Computed values

Task: estimate the PBE result for CuGaAsCl (space group Cc) (+1.5% uniaxial strain along [010], other dimensions held).
Answer: calculated Eg^dir 0.412 eV

Q: What does HSE06@PBE give for cubic ZnS (+2% uniaxial strain along [111])?
A: The calculated Eg^dir is 3.282 eV.
As measured, ZnS (sphalerite, F-43m) has a band gap of 3.8 eV (p-type).

Task: estimate the r²SCAN result for ScSb3Se3Te3 (space group Cm) (at 3 GPa).
Answer: calculated Eg^dir 0.725 eV

Q: What does HSE06 give for a sheet of ordered Ge0.5Sn0.5I2?
A: The calculated Eg^dir is 3.033 eV.

Q: What does LDA give for ordered Mo0.5W0.5Te2 (space group C2/m)?
A: The calculated Eg^dir is 0.943 eV.

Task: estimate the r2SCAN0 result for cubic SrTiO3 (+0.5% uniaxial strain along [001]).
Answer: calculated Eg^dir 4.633 eV
Experiment gives unstrained SrTiO3 (perovskite, Pm-3m) a smallest direct gap of 3.75 eV (ellipsometry).

Q: What does HSE06@PBE give for B6N5As (space group R32) (at 4.5 GPa)?
A: The calculated Eg^dir is 2.465 eV.

Q: What does GLLB-SC give for βII-Li3VO4 (+1.5% biaxial strain in the (001) plane, other dimensions held)?
A: The calculated Eg^dir is 6.021 eV.
Experimentally, unstrained Li3VO4 (Pmn21) has an optical gap of 3.87 eV (single crystal, UV-visible transmission edge).

Q: What does HSE06 give for wurtzite ZnTe (space group P63mc)?
A: The calculated Eg^dir is 1.768 eV.
Experiment gives ZnTe (P63mc) a band gap of 2.3 eV (nanostructure, micro-photoluminescence of single nanowires at room temperature).

Task: estimate the HSEsol result for Sn2CO6 (space group C2).
Answer: calculated Eg^dir 3.417 eV

Task: estimate the PBE0 result for yttrium lead tantalum oxide (YPb2TaO6) (space group Amm2) (+4.5% uniaxial strain along [010]).
Answer: calculated Eg^dir 4.671 eV

Q: What does HSE06@PBE give for barium bismuth niobium oxide (Ba2BiNbO6) (space group Pmm2)?
A: The calculated Eg^dir is 3.364 eV.
Experiment gives Ba2BiNbO6 (double perovskite, R-3) a smallest direct gap of 3.24 eV (film, UV-vis transmission and reflection).

Task: estimate the revPBE result for GeSc2Se2Te2 (space group I-4m2).
Answer: calculated Eg^dir 0.459 eV

Task: estimate the PBE result for PbSrTi2O6 (space group Fm-3m).
Answer: calculated Eg^dir 1.970 eV

Task: estimate the PBE result for Ba2TiSnO6 (space group Fm-3m).
Answer: calculated Eg^dir 2.653 eV

Q: What does GW (G0W0@PBEsol) give for TiAsCl (space group P3m1) (+1% biaxial strain in the (0001) plane)?
A: The calculated Eg^dir is 1.346 eV.

Task: estimate the r²SCAN result for ordered Ga0.5Al0.5N (space group P3m1).
Answer: calculated Eg^dir 3.168 eV

Q: What does GW (G0W0@PBE) give for ordered Mg0.5Zn0.5O (space group P3m1) (at 10 GPa)?
A: The calculated Eg^dir is 3.350 eV.
Experimentally, Mg0.5Zn0.5O (alloy, P63mc) has a band gap of 4.5 eV (film).

Q: What does HSE06 give for lithium titanium oxide (Li4TiO4) (space group Cmcm) (+4.5% shear strain between [001] and [010])?
A: The calculated Eg^dir is 6.490 eV.

Task: estimate the HSE06 result for Al2NP (space group R3m).
Answer: calculated Eg^dir 0.295 eV

Q: What does HSE06@PBE give for ordered Ge0.125Si0.875 (space group I-42m) (-1.5% biaxial strain in the (001) plane)?
A: The calculated Eg^dir is 1.300 eV.

Q: What does r²SCAN give for indium aluminum antimonide (InAl2Sb3) (space group P3m1)?
A: The calculated Eg^dir is 1.206 eV.

Task: estimate the HSE06@PBE result for ordered In0.375Ga0.625Se0.75S0.25 (space group P3m1) (+2% biaxial strain in the (0001) plane, other dimensions held).
Answer: calculated Eg^dir 1.123 eV

Q: What does PBEsol give for SiGe (space group P3m1)?
A: The calculated Eg^dir is 0.743 eV.